Calculated properties

[DFT (PBEsol)] Ag5Ga6Mg in C2/m, No. 12: density of states within about 0.4 eV of the Fermi level = 0.332 states/eV per atom
[HSE06 hybrid DFT] Nb2GaC MAX phase in P63/mmc, Zr substituting for Nb, 1 in 16: density of states within about 0.4 eV of the Fermi level = 0.320 states/eV per atom
[r2SCAN meta-GGA] SrMg2In9 in P4/mmm: density of states within about 0.4 eV of the Fermi level = 0.419 states/eV per atom
[TASK] Hf5Rh4Zn in P4/mmm, No. 123: density of states within about 0.4 eV of the Fermi level = 0.636 states/eV per atom
[MS2] AlCr4W in F-43m, No. 216, neutral interstitial He atom (He_i), calculated in a cell of 24 atoms: density of states within about 0.4 eV of the Fermi level = 0.620 states/eV per atom
[HSE06 hybrid DFT] Mg2PdSr in Cmcm, No. 63, La-for-Sr substitution (La_Sr), substitution level 1/8: density of states within about 0.4 eV of the Fermi level = 0.486 states/eV per atom
[MS-B86bl] AlFeRu2 in R-3m, No. 166, Au-for-Ru substitution (Au_Ru), substitution level 1/16: density of states within about 0.4 eV of the Fermi level = 0.603 states/eV per atom, spin polarisation near the Fermi level = 5.35 %, net spin moment of the cell = 0.117 μB, largest spin moment on one atom = 2.940 μB
[AM05] AlCo2Si2 in P-3m1, No. 164: density of states within about 0.4 eV of the Fermi level = 0.330 states/eV per atom
[DFT (PBEsol)] Co2B in I4/mcm: density of states within about 0.4 eV of the Fermi level = 1.057 states/eV per atom, spin polarisation near the Fermi level = -47.59 %, largest spin moment on one atom = 0.961 μB [experimental value: ordered moment = 0.81 μB (single crystal, for Co, magnetometry)]
[SG4] Na3B20 in P2/m, F substituting for B (site 2 of 6), 1 in 40: density of states within about 0.4 eV of the Fermi level = 0.086 states/eV per atom
[DFT (PBEsol)] Cu3AsSe4 in I-42m: density of states within about 0.4 eV of the Fermi level = 0.395 states/eV per atom
[r2SCAN-L] CaPd3Sb4Sr2 in C222, No. 21, In-for-Pd substitution (In_Pd) (8-fold site), substitution level 1/9: density of states within about 0.4 eV of the Fermi level = 0.383 states/eV per atom
[MS1] Hf2Te3 in R-3, No. 148: density of states within about 0.4 eV of the Fermi level = 0.462 states/eV per atom
[WC] PtZr3 in Pm-3n, No. 223: density of states within about 0.4 eV of the Fermi level = 1.106 states/eV per atom
[optB88-vdW] La3N6W2 in I4/mmm, No. 139: density of states within about 0.4 eV of the Fermi level = 0.333 states/eV per atom
[r2SCAN meta-GGA] AgCa3Mg2 in P4/mmm, No. 123, Mn-for-Mg substitution (Mn_Mg), substitution level 1/8: density of states within about 0.4 eV of the Fermi level = 0.713 states/eV per atom, spin polarisation near the Fermi level = -1.00 %, net spin moment of the cell = 4.296 μB, largest spin moment on one atom = 4.735 μB
[r2SCAN meta-GGA] AgCo8Ni in P3m1, No. 156: density of states within about 0.4 eV of the Fermi level = 0.679 states/eV per atom, spin polarisation near the Fermi level = -61.51 %, largest spin moment on one atom = 1.929 μB
[r2SCAN meta-GGA] Rh5W3 in Amm2, No. 38, neutral W-site vacancy (V_W) (site 2 of 3), calculated in a cell of 32 atoms: density of states within about 0.4 eV of the Fermi level = 0.709 states/eV per atom
[rev-vdW-DF2] Mg14NbCu in P-6m2, neutral Mg vacancy (next to 10 Mg and 2 Nb), 48-atom cell: density of states within about 0.4 eV of the Fermi level = 0.443 states/eV per atom
[HSE06 hybrid DFT] Sn3Te in P4/mmm, No. 123, Sb-for-Sn substitution (Sb_Sn) (next to 4 Sn and 2 Te), substitution level 1/24: density of states within about 0.4 eV of the Fermi level = 0.375 states/eV per atom
[HSE06 hybrid DFT] As2Nb3P4Ta3 in Imm2, No. 44, neutral Nb antisite on the Ta site (Nb_Ta) (next to 6 P), calculated in a cell of 48 atoms: density of states within about 0.4 eV of the Fermi level = 0.133 states/eV per atom
[SOGGA] CoRhTaZn in I-4m2, No. 119, neutral Ta-site vacancy (V_Ta), calculated in a cell of 32 atoms: density of states within about 0.4 eV of the Fermi level = 0.557 states/eV per atom
[HSE12s] dinickel germanide (Ni2Ge) in P-62m, No. 189: density of states within about 0.4 eV of the Fermi level = 0.247 states/eV per atom
[HISS] Ag3LaZn2 in P6/mmm, No. 191: density of states within about 0.4 eV of the Fermi level = 0.458 states/eV per atom
[r2SCAN meta-GGA] B8Co3Fe5 in Pmm2, No. 25, Mn-for-Fe substitution (Mn_Fe) (site 2 of 5), x_Mn = 20%: density of states within about 0.4 eV of the Fermi level = 0.497 states/eV per atom, spin polarisation near the Fermi level = -19.31 %, net spin moment of the cell = 6.972 μB, largest spin moment on one atom = 2.308 μB
[HSE06 hybrid DFT] infinite-layer SrCuO2 in P4/mmm: density of states within about 0.4 eV of the Fermi level = 0.141 states/eV per atom
[HISS] CaLaAuZn in F-43m, Ag substituting for Au, 1 in 8: density of states within about 0.4 eV of the Fermi level = 0.561 states/eV per atom
[HSE06 hybrid DFT] Ir6MnW in P-6m2, No. 187 (remark: not the ground state): density of states within about 0.4 eV of the Fermi level = 0.495 states/eV per atom, spin polarisation near the Fermi level = 28.31 %, shear modulus (Hill average) = 187.3 GPa, Young's modulus (Hill average) = 475.0 GPa, highest zone-centre vibration of the computed cell = 245.7 cm⁻¹, largest spin moment on one atom = 4.030 μB
[r2SCAN+D3(BJ)+SOC] Mg2YSnN in P4/mmm, neutral N vacancy, 30-atom cell: density of states within about 0.4 eV of the Fermi level = 0.180 states/eV per atom
[vdW-DF2] ordered CaZn2Ge0.5Si1.5 in C222, No. 21: density of states within about 0.4 eV of the Fermi level = 0.186 states/eV per atom
[r2SCAN+rVV10] Al3Co3CuRu in P4mm, No. 99, Ga-for-Al substitution (Ga_Al) (next to 8 Al, 4 Co, 1 Cu and 1 Ru), substitution level 1/12: density of states within about 0.4 eV of the Fermi level = 0.560 states/eV per atom, spin polarisation near the Fermi level = -38.87 %, net spin moment of the cell = 17.32 μB, largest spin moment on one atom = 1.997 μB
[WC] BaPPd in P-6m2, No. 187 (remark: doubtful): density of states within about 0.4 eV of the Fermi level = 0.703 states/eV per atom